At the r²SCAN+U level, Ba<sub>2</sub>YMoO<sub>6</sub> (space group C2/m) shows a largest atom-resolved magnetic moment of 0.52 μB, a magnetisation μ<sub>0M</sub> of 0.00 T and a FM stabilisation energy against the most favourable competing order of -12 meV per magnetic atom.
According to an optimally tuned hybrid, LiBe<sub>2</sub>BO<sub>4</sub> (space group Pmn2<sub>1</sub>) has a theoretical band-gap energy of 11.61 eV.
According to learned potential, on a structure that it relaxed and DFT didn't, CuNiVO<sub>4</sub>(010) surface (space group Cmcm) (slab: large) has a ML-potential ΔE<sub>ads</sub>(CO) on the ML-relaxed, not DFT-relaxed, structure of -0.77 eV.
According to r²SCAN+rVV10, Na<sub>2</sub>SO<sub>4</sub> (space group Fddd) has a volume of 12.1 Å3/atom. In experiments on Na2SO4 (Cmcm), the volume is 12.57 Å³/atom (diffraction).
According to r²SCAN, Ti<sub>3</sub>TaNi<sub>12</sub> (space group Im-3m) has an enthalpy of formation of -0.38 eV atom⁻¹.
According to r²SCAN+rVV10, against HSE06's band edges, a hydrogen interstitial in MoSeCl (space group F-43m) has a donor depth below E<sub>c</sub> of 0.73 eV, an acceptor ionization energy ΔE<sub>A</sub> from the valence band edge of 0.97 eV, a depth of the deepest CTL from the closest band edge of 0.73 eV and an E<sub>f</sub>(H_i⁺, E<sub>F</sub> = E<sub>VBM</sub>) of 1.27 eV.
At the HSE level, wurtzite-derived Zn<sub>3</sub>WN<sub>4</sub> shows an enthalpy of formation of -0.29 eV atom⁻¹.
According to r²SCAN+rVV10, Sc<sub>2</sub>TeSe<sub>2</sub> (space group Fddd) has a B<sub>0</sub> of 51 GPa.
At the r²SCAN+rVV10 level, Zr2Bi (space group I4/mmm) shows a volume of 23.6 Å3/atom.
At the r²SCAN level, CdZn4Be3Se8 (space group P1) shows an enthalpy of formation of -0.84 eV atom⁻¹.
According to r²SCAN, dolomite-type MgSn(BO<sub>3</sub>)<sub>2</sub> has a mass density of 4.52 g cm⁻³, an energy relative to the most stable decomposition products of -22 meV per atom and a cohesive energy per atom of 5.96 eV atom⁻¹.
According to r²SCAN, Hf<sub>3</sub>TeO<sub>8</sub> (space group P2<sub>1</sub>/c) has a volume of 12.4 Å3/atom.
According to HSE, YAs (space group F-43m) has a total magnetic moment per atom of 0.00 μB per atom.
According to r²SCAN, Na<sub>3</sub>BeZn<sub>2</sub>P<sub>3</sub> (space group Cmcm) has an enthalpy of formation of -0.57 eV atom⁻¹.
According to r²SCAN+U, Ba11BiCu6W6O36 (space group P1) has an enthalpy of formation of -2.41 eV atom⁻¹.
At the r²SCAN level, Y<sub>2</sub>Hf<sub>2</sub>CuTe<sub>2</sub> (space group I4/mmm) shows a mass density of 8.57 g cm⁻³, a cohesive energy per atom of 5.01 eV atom⁻¹ and an electronic DOS g(E<sub>F</sub>) of 0.662 per eV per atom.